Q: What does mTASK give for Pb$_5$Sn$_2$S$_7$ [C2/m, No. 12] (under an applied pressure of 2 GPa)?
A: The median energy of the optical transitions is 3.872 eV.

Q: What does GGA-PBEsol give for ScInTe$_2$ [R$\bar{3}$m, No. 166]?
A: The elastic Debye temperature is 218.7 K.

In experiments on unstrained GeBi2Te4 (R-3m), the volume is 29.61 Å³/atom (diffraction).
Task: estimate the GFN1-xTB (tight binding) result for GeBi$_2$Te$_4$ [R$\bar{3}$m, No. 166] (uniaxially strained by -1.2% along [11$\bar{2}$0]).
Answer: volume 28.3 Å³ per atom

Task: estimate the r²SCAN result for Ga$_4$C$_3$ [R$\bar{3}$m, No. 166].
Answer: density 6.044 g/cm³, mean distance to the nearest neighbour 2.010 Å, lattice constant a 3.375 Å, lattice constant c 26.31 Å and mean distance from the Ga site to its 4 nearest neighbours 2.118 Å

Task: estimate the GGA-PBEsol result for ZrGe$_5$P$_8$ [I$\bar{4}$, No. 82].
Answer: density of states within about 0.4 eV of the Fermi level 0.286 states/eV per atom

As measured, unstrained Ba3SnO (Pm-3m) has a volume of 32.34 Å³/atom (diffraction).
Task: estimate the r2SCANh+SOC result for cubic antiperovskite Ba$_3$SnO (biaxial ε$_∥$ = +1.5%, (001) plane).
Answer: volume 33.3 Å³ per atom

Q: What does SOGGA11 give for VGeO$_4$ [Pmmm, No. 47] (remark: doubtful: it includes the strain energy of another functional's geometry)?
A: The energy relative to the I41md order is -23.65 meV/atom.

Q: What does GGA-PBEsol give for Rb$_5$RhTeO$_2$ [P4/mmm, No. 123]?
A: The elastic constant C44 is 7.82 GPa, the largest spin moment on one atom is 1.289 μB, the Poisson's ratio (Hill average) is 0.292, the longitudinal speed of sound in a polycrystal is 3.016 km/s, the transverse speed of sound in a polycrystal is 1.634 km/s and the elastic Debye temperature is 169.3 K.

Q: What does rev-vdW-DF2 give for V2NbGa2 [P4/mbm]?
A: The density of states within about 0.2 eV of the Fermi level is 0.536 states/eV per atom.

Q: What does PET-OMat-S (machine-learned potential) give for V$_3$GeO$_8$ [Immm, No. 71]?
A: The volume is 10.2 Å³ per atom.

Q: What does rVV10 give for C$_4$H$_{20}$B$_4$Cl$_2$N$_2$O$_6$ [P$\bar{1}$, No. 2] (uniaxially strained by +2.4% along [010])?
A: The volume is 9.4 Å³ per atom.

Task: estimate the r²SCAN result for RbCoGaF$_6$ [P$\bar{3}$1m, No. 162].
Answer: density of states within about 0.4 eV of the Fermi level 0.324 states/eV per atom, spin polarisation near the Fermi level -85.49 %, largest spin moment on one atom 2.818 μB and energy relative to the P312 order 116.0 meV/atom

Experiment gives unstrained Ba4Ta2O9 (P63/m) a volume of 17.83 Å³/atom (diffraction).
Task: estimate the r²SCAN result for 6H-Ba$_4$Ta$_2$O$_9$ [P6$_3$/m, No. 176] (uniaxially strained by -2.4% along [1$\bar{1}$00]).
Answer: volume 17.6 Å³ per atom

Q: What does GGA-PBEsol give for TlAuSe [Cmcm, No. 63] (remark: without LO-TO splitting)?
A: The highest zone-center phonon frequency is 226 cm⁻¹.

Task: estimate the TM result for SrAuAs [P-6m2] (+2.4% biaxial strain in the (0001) plane).
Answer: volume 25.2 Å³ per atom

Q: What does r2SCAN+D3(BJ) give for Ti3PtS6Se2 [P3m1] (on the lattice of Sn3PtS6Se2)?
A: The mean distance to the nearest neighbour is 2.483 Å and the mean distance from the Ti site to its 6 nearest neighbours is 2.502 Å.

Q: What does GGA-PBEsol give for PtMoO4 [P2/c]?
A: The theoretical band gap is 0.00 eV.

Task: estimate the r2SCAN-L result for KTl$_3$I$_4$ [Cmmm, No. 65] (remark: doubtful).
Answer: hole mass (harmonic mean over directions) 0.449 m_e

Task: estimate the r²SCAN result for IrBO3 [R-3c].
Answer: median energy of the optical transitions 7.059 eV

Q: What does r²SCAN give for Sc$_2$Ni$_9$Ga [P4/mmm, No. 123] (biaxial ε$_∥$ = -1.2%, (001) plane) (remark: doubtful)?
A: The volume is 11.8 Å³ per atom.

Q: What does PET-MAD-S 1.6 (machine-learned potential) give for NaAg$_3$HfTe$_4$ [P$\bar{4}$3m, No. 215]?
A: The shear modulus (Hill average) is 7.72 GPa, the Young's modulus (Hill average) is 21.29 GPa, the elastic constant C11 is 41.10 GPa, the elastic constant C12 is 23.61 GPa, the elastic constant C44 is 7.10 GPa and the Poisson's ratio (Hill average) is 0.380.

Task: estimate the r2SCAN+D3(BJ) result for C$_9$H$_6$FNO$_3$Te [P$\bar{1}$, No. 2].
Answer: volume 10.8 Å³ per atom

Q: What does HSE06 give for CN [Pnnm, No. 58] (under an applied pressure of 4 GPa) (remark: doubtful: the k-points may have missed a band edge, or a crossing of bands)?
A: The mean electron effective mass is 0.99 electron masses.

Task: estimate the SCAN result for Hf$_3$Pt$_2$NiSi$_3$ [P3m1, No. 156].
Answer: formation energy -1.13 eV per atom

Q: What does WC give for Ta$_6$Mo [I4/mmm, No. 139] (under an applied pressure of 6 GPa)?
A: The density of states within about 0.2 eV of the Fermi level is 1.122 states/eV per atom.

Task: estimate the r²SCAN result for Zr$_7$C$_3$N$_4$ [R$\bar{3}$m, No. 166].
Answer: density of states within about 0.4 eV of the Fermi level 0.259 states/eV per atom

As measured, WS2 (single layer, P63/mmc) has a hole mass of 0.4 m_e (monolayer, film, 110 K, ARPES).
Task: estimate the GFN1-xTB (tight binding) result for WS2 [P-6m2] (remark: doubtful: it relaxed to a cell whose proportions differ from the given one's by over 8%).
Answer: hole mass (harmonic mean over directions) 0.887 m_e

Task: estimate the HISS result for Pt$_5$Pd [P4/mmm, No. 123].
Answer: theoretical band gap 0.00 eV

In the lab, ZnS (8-layer polytype, P63mc) at ambient pressure shows a volume of 19.71 Å³/atom (diffraction).
Q: What does Stillinger-Weber (force field) give for ZnS (zinc monosulfide) [P3m1, No. 156] (under an applied pressure of 2 GPa)?
A: The volume is 19.3 Å³ per atom.

Task: estimate the TASK result for SrHfS$_3$ (strontium hafnium sulfide) [R$\bar{3}$, No. 148].
Answer: hole mass (harmonic mean over directions) 0.732 m_e and median energy of the optical transitions 7.142 eV

Q: What does LDA give for SnVS$_2$Se$_2$ [P$\bar{3}$m1, No. 164]?
A: The volume is 20.1 Å³ per atom.

Q: What does HSE06 give for Y$_2$MnPd$_4$As$_3$ [P$\bar{4}$m2, No. 115]?
A: The density of states within about 0.2 eV of the Fermi level is 0.307 states/eV per atom, the spin polarisation near the Fermi level is 7.21 % and the largest spin moment on one atom is 4.397 μB.